{"formula": "cadmium tin mercury telluride Cd2SnHg3Te6", "sg": "#8", "case": "at a pressure of 4 GPa", "xc": "PBEsol", "volume [Å³ per atom]": 26.0}
{"formula": "TaIrCo4", "sg": "F-43m", "case": "+0.75% biaxial strain in the (001) plane", "xc": "MACE-MPA-0 (machine-learned potential)", "volume [Å³ per atom]": 12.6}
{"formula": "rock-salt cadmium telluride", "case": "(111)-plane biaxial strain: +1.5%", "xc": "HSE06", "volume [Å³ per atom]": 28.4, "experiment": "unstrained CdTe (F-43m): volume 34.01 Å³/atom (diffraction)"}
{"formula": "Cu2ZrTe3", "sg": "P21/m", "xc": "vdW-DF3-opt2", "volume [Å³ per atom]": 25.3}